DFT results

NbZrPbBaO6 [P4mm] | PBE | V/N 14.4 Å^3/atom
Ni3CoSi4 [Pm] | PBE | V/N 12.1 Å^3/atom
BAlN2 [R3m] | PET-OMat-S (machine-learned potential) | V/N 8.3 Å^3/atom
Ag6AuPd [P4/mmm], uniaxial strain ∥ [001]: -2% | EAM (force field) | V/N 16.5 Å^3/atom
Co2NiCu2 [Imm2], +0.5% biaxial strain in the (010) plane | PBEsol | V/N 10.8 Å^3/atom
MoZrS4 [P-6m2] | vdW-DF | V/N 21.9 Å^3/atom
ordered Sn0.25Ge0.75 [P-3m1], +1.5% isotropic strain within the (0001) plane | PET-OMAD-S (machine-learned potential) | V/N 26.2 Å^3/atom
boron nitride [Fmm2], uniaxial strain ∥ [010]: +1% | GFN1-xTB (tight binding) | V/N 9.4 Å^3/atom [lab value: unstrained BN (F-43m): volume = 5.91 Å³/atom (diffraction)]
ordered Mg0.25Zn0.75O [P3m1], -3.6% isotropic strain within the (0001) plane | PBEsol | V/N 11.4 Å^3/atom
BiTh2N2 [I4/mmm], under 2 GPa | SCAN | V/N 22.5 Å^3/atom [lab value: BiTh2N2 (I4/mmm) at ambient pressure: volume = 22.62 Å³/atom (diffraction)]
ZnNiLa2Sb4 [P-4m2], under 4 GPa | PBE | V/N 24.1 Å^3/atom
MoSSe [P6_3mc] | rev-vdW-DF2 | V/N 19.5 Å^3/atom
chalcopyrite MgSiAs2 [I-42d] | PBEsol | V/N 23.4 Å^3/atom
In7Au4Sb [Amm2] | LAK | V/N 26.0 Å^3/atom
samarium(III) arsenate [I4_1/a] | PBEsol | V/N 12.2 Å^3/atom
SiPb [P6_3mc], under 2 GPa | PBEsol | V/N 28.3 Å^3/atom
ZrHf2C2N [P3m1] | MACE-MPA-0 (machine-learned potential) | V/N 12.4 Å^3/atom
SnZr2SiO8 [I-4m2], +2% isotropic strain within the (001) plane | rigid-ion Morse (force field) | V/N 12.5 Å^3/atom
chalcopyrite silver gallium diselenide | PET-OMAD-S (machine-learned potential) | V/N 24.3 Å^3/atom [lab value: volume = 24.26 Å³/atom (diffraction)]
ordered AlSb0.5P0.5 [R3m] | MACE-MPA-0 (machine-learned potential) | V/N 24.7 Å^3/atom
rock-salt tin(II) sulfide | MACE-MPA-0 (machine-learned potential) | V/N 25.1 Å^3/atom [lab value: volume = 24.39 Å³/atom (diffraction)]
Ni3CoSi8 [Cmmm], uniaxial strain ∥ [001]: -1.5% | PBE | V/N 13.1 Å^3/atom
tetragonal strontium zirconium oxide [I4/mcm], -1.2% isotropic strain within the (001) plane | PBEsol | V/N 13.5 Å^3/atom [lab value: unstrained SrZrO3 (Pnma): volume = 13.79 Å³/atom (diffraction)]
Ti2NiMgO6 [R3], under 2.5 GPa | PET-OMat-S (machine-learned potential) | V/N 10.3 Å^3/atom